Benchmark for Fe2AlO4 spinel

### Lattice constant a
| source | value | notes |
|---|---|---|
| PBEsol | 8.259 Å | calculated |
| expt. | 8.31 Å | powder XRD |